DFT results

Compound	Space group	Case	Functional	Remark	Result	expt.
SbAl5P3As3	Cm	-	DFT-PBE	-	density ρ 3.487 g/cc; mean distance to the closest neighbouring atom 2.433 angstrom; a 20.41 angstrom; unit cell dimension b 3.971 angstrom; lattice parameter c 6.881 angstrom; β angle of the conventional unit cell 101.2 degrees	-
SmPd2Ga2	I4/mmm	-0.8% uniaxial strain along [100]	MACE-MPA-0 (machine-learned potential)	-	strain energy per atom 0.163 meV atom⁻¹; σ (uniaxial, tension positive) -0.331 GPa	-
MnTl2V2O8	P4bm	-	PBE+U	-	total magnetic moment per atom 0.23 μB per atom	-
alpha-quartz GeO2	P3121	-	revPBE	-	formation energy per atom -1.40 eV atom⁻¹	formation enthalpy = -550 kJ/mol (298 K, thermochemical tables)
orthorhombic ScHS₂	No. 36	(010) plane strained biaxially by +1%	PET-OMat-S+D3(BJ) (machine-learned potential)	-	strain energy per atom 1.215 meV atom⁻¹; half-trace of the in-plane stress tensor (compression negative) 1.042 GPa	-
monoclinic Na₃Li₂Cl₅	No. 12	-	DFT-r2SCAN	doubtful: it includes the strain energy of another functional's geometry	formation energy per atom -2.06 eV atom⁻¹	-
orthorhombic HFeSe₂	No. 58	(001) plane strained biaxially by +0.8%	DFT-PBEsol	-	cell volume per atom 13.8 Å^3/atom	-
4H-silicon carbide	-	(0001) plane strained biaxially by +3%	PBE+D3	-	harmonic average of the effective mass of holes over crystal directions 0.523 m0	unstrained SiC (4H, P63mc): hole mass = 1 m_e (density-of-states)
monoclinic WMo₆C₇	No. 8	(100) plane strained biaxially by +2%	PET-OMat-S (machine-learned potential)	-	strain energy per atom 16.75 meV atom⁻¹; half-trace of the in-plane stress tensor (compression negative) 12.63 GPa	-
orthorhombic Mn₂SnO₅	No. 63	-	PBE+U	-	highest spin magnetic moment among all atomic sites 3.860 μB	-
trigonal As₂AlB₃N₆	No. 156	-	DFT (LDA)	-	calculated E_gap 0.00 eV	-
orthorhombic HFeO₂	No. 63	C2/m starting geometry	DFT-PBE	-	formation energy per atom -1.14 eV atom⁻¹	formation enthalpy = -549.6 kJ/mol (powder, 298.15 K, acid-solution calorimetry)